How well do first-principles methods describe hexagonal perovskite CsMgCl3?

### Lattice constant a
| source | value | notes |
|---|---|---|
| PBE | 7.447 Å | calculated |
| HSE06 | 7.386 Å | calculated |
| r2SCAN | 7.289 Å | calculated |
| lab | 7.269 Å | hexagonal, CsNiCl3 type, single crystal, X-ray diffraction |

### Lattice constant c
| source | value | notes |
|---|---|---|
| r2SCAN | 6.162 Å | calculated |
| HSE06 | 6.207 Å | calculated |
| PBE | 6.261 Å | calculated |
| lab | 6.187 Å | - |
| lab | 6.18 Å | single crystal, single-crystal X-ray diffraction |

### Density
| source | value | notes |
|---|---|---|
| r2SCAN0 | 3.09 g/cm³ | calculated |
| PBE | 2.912 g/cm³ | calculated |
| r2SCAN+U | 3.07 g/cm³ | calculated |
| HSE06 | 2.985 g/cm³ | calculated |
| r2SCAN | 3.07 g/cm³ | calculated |
| lab | 3.09 g/cm³ | hexagonal, CsNiCl3 type, single crystal, X-ray density |
| lab | 3.07 g/cm³ | hexagonal, CsNiCl3 type, single crystal, directly measured density |